formula; space group; case; theory; remark; result; experiment
FrNa2AsS4; I-42m; P_S, 1 in 16; HSE06 hybrid DFT; -; "calculated largest E_g near the Fermi energy 1.571 eV; calculated energy gap between occupied and unoccupied states 1.571 eV; total spin magnetic moment of the cell 1 μB; largest on-site spin moment 0.436 μB"; -
HoRh2B2C; I4/mmm; (100) surface, 3.7 Å film; r2SCAN meta-GGA; not the ground state; magnetic moment 0.6 μ_B/atom; -
Cd2HgS2Te; I-4m2; -; PBE0; -; "calculated largest E_g near the Fermi energy 1.600 eV; calculated energy gap between occupied and unoccupied states 1.600 eV"; -
Ti4CoAl3; Cm; Pt_Co, 1 in 5; vdW-DF-C09; -; DOS within ~0.4 eV of E_F 0.948 states/eV per atom; -
ZrSnO4; C2/c; (001) surface, 7.6 Å film; DFT-LDA; -; ionization potential (IP) 6.9 eV; -
VCu7Ru; Imm2; -; DFT (PBEsol); -; enthalpy of formation 0.1 eV per atom; -
ZrTa5NiGe2; Amm2; -; DFT (PBEsol); -; enthalpy of formation -0.3 eV per atom; -
ScBr2I; C2/m; sheet, 1 layer; r2SCAN+D3(BJ); -; cleaving energy 0.2 J m⁻²; -
Ba2SnTe3; C2/c; -; DFT (PBEsol); -; enthalpy of formation -1.2 eV per atom; -
Sc6RuP2 (10-10); P-62m; 6.2 Å film; HSEsol+SOC; doubtful: it includes the strain energy of another functional's geometry; surface energy σ 1.1 J m⁻²; -
Rh5Pt (110); P4/mmm; 5.7 Å film; vdW-DF-cx; -; DOS within ~0.2 eV of E_F 1.615 states/eV per atom; -
rock-salt ZrC; Fm-3m; Ce substituting for Zr, 1 in 16; DFT-LDA; -; DOS within ~0.4 eV of E_F 0.204 states/eV per atom; -
Bi2Sb2S3Te3; -; Pb_Bi in a sheet, 1 in 4; r2SCAN meta-GGA; doubtful; work function φ 5.4 eV; -
chalcopyrite zinc tin phosphide; I-42d; Ta_Sn, 1 in 8; M06-2X; -; "calculated energy gap between occupied and unoccupied states 3.067 eV; total spin magnetic moment of the cell 1 μB; largest on-site spin moment 0.692 μB"; -
Fe6BSi2; P-62m; -; HSE06 hybrid DFT; -; calculated E_g 0.0 eV; -
MgY2Au; P4/mmm; (110) surface, 10.4 Å film; HISS+SOC; -; DOS within ~0.2 eV of E_F 0.598 states/eV per atom; -
Fe3Si4 (010); C2/m; 9.0 Å film; DFT (PBEsol); doubtful; largest on-site spin moment 1.712 μB; -
LaYCoIn; Cmc21; -; vdW-DF2; -; DOS within ~0.4 eV of E_F 0.725 states/eV per atom; -
TaWMo2S8; Pm; -; SOGGA11; -; DOS within ~0.4 eV of E_F 0.251 states/eV per atom; -
Mg3Ga2GeO8; Cm; neutral V_O (site 8 of 8), 28-atom cell, from the pure elements; HSE06 hybrid DFT; doubtful: it includes the strain energy of another functional's geometry; defect formation energy 6.1 eV; -
NbSn2S6; P-31m; sheet, 1 layer; mBEEF; doubtful: it includes the strain energy of another functional's geometry; enthalpy of formation -0.6 eV per atom; -
InSn2Sb (110); I-42d; 4.6 Å film; DFT-LDA; -; ionization potential (IP) 4.5 eV; -
In8P5Sb3; Pm; neutral P_Sb (site 2 of 3), 32-atom cell, from the pure elements; DFT-LDA; doubtful: it includes the strain energy of another functional's geometry; defect formation energy -0.2 eV; -
YPd2Si2; I4/mmm; (100) surface, 10.2 Å film; HSE06 hybrid DFT; -; calculated E_g 0.0 eV; bulk YPd2Si2 (I4/mmm): band gap 0 eV (a metal, no gap)
PtSn2Nb2S10; Cm; sheet, 2 layers; HISS; -; ionization potential (IP) 6.2 eV; -
Sn3Si3N8; Imm2; -; GW (G₀W₀@PBEsol); -; calculated E_g 2.6 eV; -
SnGeSb4Te8; Pm; -; rVV10; -; average volume per atom 34 Å^3/atom; -
Ba3Pd3Cu; C2/m; -; DFT (PBEsol); -; "DOS within ~0.4 eV of E_F 0.400 states/eV per atom; G_VRH 14.89 GPa; VRH Young's modulus 39.33 GPa; Poisson's ratio (Hill) 0.321; longitudinal sound velocity v_l (polycrystalline) 2.821 km s⁻¹; polycrystalline transverse sound velocity 1.449 km s⁻¹"; -
In3GaSe3S; -; Cd_Ga (next to 1 In, 1 S and 2 Se) in a sheet, 1 in 4; r2SCAN meta-GGA; -; ionization potential (IP) 6.1 eV; -
RhIn2 (101); I4/mcm; 4.3 Å film; r2SCAN meta-GGA; doubtful: the cells may differ in a second way, such as a distortion that only some of them made, so their differences needn't come from the stated change; DOS within ~0.2 eV of E_F 0.444 states/eV per atom; -
Ta2WMoSe8; P3m1; -; rVV10; -; "a 3.426 Å; c 26.15 Å"; -
Bi2Sb4Te9; P3m1; Sn_Sb (site 2 of 4), 1 in 12; optB86b-vdW; doubtful: it includes the strain energy of another functional's geometry; substitution energy -0.2 eV; -